First-principles data

Crystal & Symmetry & System & experiment & Theory & Remark & Result \\
\hline
trigonal ordered InP$_{0.5}$Sb$_{0.5}$ & P3m1 & - & - & PET-MAD-S 1.6 (machine-learned potential) & - & formation enthalpy -0.24 eV per atom \\
tetragonal ordered Sc$_{0.5}$In$_{0.5}$N & P4/mmm & [001] axis strained uniaxially by +3% & - & HSE03 & - & calculated VBM–CBM gap 1.34 eV \\
monoclinic Hf$_2$TiVO$_8$ & Cm & -2% (100) biaxial strain & - & DFT (r2SCAN) & - & mean atomic volume 12.8 Å^3/atom \\
orthorhombic ordered SnS$_{0.5}$Se$_{0.5}$ & Pmn2$_1$ & - & - & DFT (LDA) & - & mean atomic volume 24.3 Å^3/atom \\
tetragonal HfWCN & P4/mmm & - & - & DFT (PBEsol) & - & calculated VBM–CBM gap 0.00 eV \\
HfZrO4 & I41/a & +1.5% biaxial strain in the (001) plane & - & DFT (PBEsol) & without LO-TO splitting & highest Γ-point phonon frequency 675 cm-1 \\
rhombohedral TaNb$_3$C$_2$N$_2$ & R$\bar{3}$m & +0.8% (0001) biaxial strain & - & DFT (PBE) & - & mean density of states in a window of roughly ±0.2 eV centred on E$_F$ 0.410 states/eV per atom; E$_{strain}$ 2.160 meV/atom; average in-plane normal stress (+ tensile, − compressive) 4.033 GPa \\
monoclinic In$_5$GaN$_6$ & Pm & - & - & PET-OMat-S (machine-learned potential) & - & lowest Γ-point phonon frequency excluding acoustic modes (imaginary reported as negative) 73.43 cm-1 \\
beta-Si$_3$N$_4$ & P6$_3$/m & - & formation enthalpy = -828 kJ/mol (powder, 298.15 K, fluorine combustion calorimetry) & DFT (PBE) & doubtful: it includes the strain energy of another functional's geometry & formation enthalpy -0.99 eV per atom \\
orthorhombic ordered Mg$_{0.25}$Zn$_{0.75}$O & Pmm2 & -2% (001) biaxial strain & - & DFT (PBEsol) & doubtful & direction-averaged optical dielectric constant 4.475; isotropically averaged refractive index n(λ → ∞) 2.115 \\
2H-MoTe2 & P63/mmc & +2% biaxial strain in the (0001) plane, other dimensions held & unstrained MoTe2 (2H, P63/mmc): band gap = 1.0 eV & HSE06@PBE & - & calculated VBM–CBM gap 1.03 eV \\
Si2GeSn & R3m & - & - & PET-OMat-S (machine-learned potential) & - & formation enthalpy 0.11 eV per atom \\
orthorhombic CdGa$_9$ & Amm2 & at 2.5 GPa & - & DFT (LDA) & - & mean density of states in a window of roughly ±0.2 eV centred on E$_F$ 0.367 states/eV per atom \\
tetragonal ordered Hf$_{0.5}$Ti$_{0.5}$N & P4/mmm & +3% (001) biaxial strain & - & LAK & doubtful & E$_{strain}$ 33.21 meV/atom \\
HfSSe & P-3m1 & P-3m1 order with 12% unlike pairs & - & PBE+D3(BJ) & doubtful: the gap is so narrow that the bands may be crossed or inverted & calculated VBM–CBM gap 0.11 eV \\
1T-PtSe$_2$ & P$\bar{3}$m1 & - & - & DFT (PBE) & - & mean density of states in a window of roughly ±0.2 eV centred on E$_F$ 0.233 states/eV per atom \\
monoclinic TaNbNi$_2$Al$_4$ & Cm & - & - & DFT (PBE) & - & mean density of states in a window of roughly ±0.2 eV centred on E$_F$ 0.758 states/eV per atom \\
PdPtCo2O4 & P2/m & - & - & DFT (PBE) & - & mean atomic volume 10.5 Å^3/atom \\
Hg2SSe & R-3m & - & - & RPBE & - & mean density of states in a window of roughly ±0.2 eV centred on E$_F$ 0.429 states/eV per atom; ⟨v$_F$⟩ 5.357 10⁵ m/s \\
rhombohedral CuHV$_2$O$_6$ & R3 & - & - & DFT (PBEsol) & - & calculated E$_g$ (direct) 0.463 eV \\
layered LiNiO2 & R-3m & - & - & DFT (PBEsol) & - & magnetic moment per atom 0.25 μB/atom \\
monoclinic ordered CGe$_{2.5}$Si$_{2.5}$ & Pm & - & - & MACE-MPA-0 (machine-learned potential) & - & bulk modulus B$_0$ 86 GPa \\
BiRuO3 & R3c & -1.5% biaxial strain in the (0001) plane & - & DFT (PBEsol) & - & mean density of states in a window of roughly ±0.2 eV centred on E$_F$ 0.633 states/eV per atom; E$_{strain}$ 6.541 meV/atom; average in-plane normal stress (+ tensile, − compressive) -5.755 GPa \\
SiGeO4 & F-43m & - & - & MACE-MPA-0 (machine-learned potential) & - & mean atomic volume 19.2 Å^3/atom \\